Simulation summary

Formula; Space group; System; Theory; Remark; Result; observed
CdSn2S3; #139; -; r²SCAN+rVV10; -; "cell parameter a 4.051 angstrom; c 16.98 angstrom; mass per unit volume 5.316 g/cc; ⟨dNN⟩ 2.662 angstrom; average bond length from S to its 6 closest atoms 2.854 angstrom"; -
Ca2CrNbO6 (010) surface; #14; 5.5 Å thick film; HSE06; not the ground state; ionisation energy 5.36 eV; -
nickel orthogermanate; #227; substitutional Be on the Ni site, substitution level 1/8; r²SCAN; -; "cell spin magnetic moment 14 μB; largest on-site spin moment 1.672 μB"; -
Sr2Ag2NiO2Se2; #139; -; r²SCAN; -; E_form -1.49 eV atom⁻¹; -
CaCo4P2; #136; substitutional Zr on the Ca site, substitution level 1/4; PET-MAD-S 1.6 (machine-learned potential); -; substitution energy -1.01 eV; -
HfPd8Al2; #71; neutral Al monovacancy, 33-atom host supercell; r²SCAN; -; "average displacement of first-nearest-neighbor atoms away from the defect site -0.030 angstrom; greatest distance moved by any host atom 0.096 angstrom"; -
Zr2Co3Si5; C2/c; Ge substituting for Si (site 1 of 3), 1 in 20; HSE06; -; "electronic density of states near the Fermi level (within about 0.4 eV) 0.210 states/eV per atom; spin polarisation near the Fermi level 1.77 %; cell spin magnetic moment 1.869 μB; largest on-site spin moment 0.724 μB"; -
CrGaSe3; #36; free-standing 2D crystal, 2 layers thick; SOGGA; -; net magnetic moment μ 0.60 Bohr magnetons per atom; -
LuCuO2 (11-20) surface; #166; 6.8 Å thick film; HSE06; -; ionisation energy 4.99 eV; -
Ba3Ta2TiO9; #164; substitutional Cl on the O site (next to 2 Ta), substitution level 1/27; HSE06; -; electronic density of states near the Fermi level (within about 0.4 eV) 0.220 states/eV per atom; -
Au2CuSn3; P312; neutral Sn interstitial, 36-atom cell, from the pure elements; r²SCAN+SOC; doubtful: it includes the strain energy of another functional's geometry; formation enthalpy 1.28 eV; -
Ni8Te (001) surface; #139; 5.4 Å thick film; PBEsol; -; work function Φ 4.87 eV; -
columbite-type tin(IV) oxide; -; -; PBEsol; -; V/N 12.0 Å3/atom; SnO2 (P42/mnm): volume 11.92 Å³/atom (diffraction)
Cu2CdGeTe4; I-42m; Lu substituting for Cd, 1 in 4; PBEsol; -; substitution energy -0.90 eV; -
Ca2YAgSe4; #10; -; SCAN; -; V/N 25.0 Å3/atom; -
lead scandium tantalum oxide; #25; substitutional Cl on the O site (site 3 of 5), doped with 8.33% chlorine; HSE06; -; "calculated widest band gap in the vicinity of the Fermi level 3.443 eV; calculated E_LUMO − E_HOMO 0.000 eV"; -
MoNi5; #189; -; r²SCAN; -; "cell parameter a 4.363 angstrom; c 4.067 angstrom; mass per unit volume 9.645 g/cc; ⟨dNN⟩ 2.489 angstrom; shortest interatomic distance d_min 2.480 angstrom"; -
SrRhZn; -; (100) film, about 9 Å thick (on the ordered crystal's own axes), with Cu for the outermost Rh; r²SCAN; -; work function Φ 3.04 eV; -
AlBN2 (010) surface; #7; 5.6 Å thick film; HSE06; -; ionisation energy 5.68 eV; -
Nb4MnFe3; #229; -; BLYP; -; "electronic density of states near the Fermi level (within about 0.4 eV) 0.909 states/eV per atom; spin polarisation near the Fermi level 44.49 %; largest on-site spin moment 1.251 μB"; -
Ti2Al3; -; (100) film, about 8 Å thick ({110} on the underlying cubic axes); HISS; -; calculated band-gap energy 0.00 eV; -
lead(II) zirconate; #55; -; MACE-MPA-0 (machine-learned potential); -; E_form -2.60 eV atom⁻¹; -
zinc aluminate spinel; #227; substitutional Sc on the Zn site, substitution level 1/8; r²SCAN; -; "cell parameter a 8.127 angstrom; average bond length at the dopant site (4 nearest neighbors) 1.979 angstrom; atomic volume change ΔΩ/Ω0 1.809 %"; -
CuAl4; #139; neutral H interstitial, 25-atom host supercell; r²SCAN; doubtful: the k-mesh, or the interpolation on it, may be too coarse; electronic density of states near the Fermi level (within about 0.4 eV) 0.291 states/eV per atom; -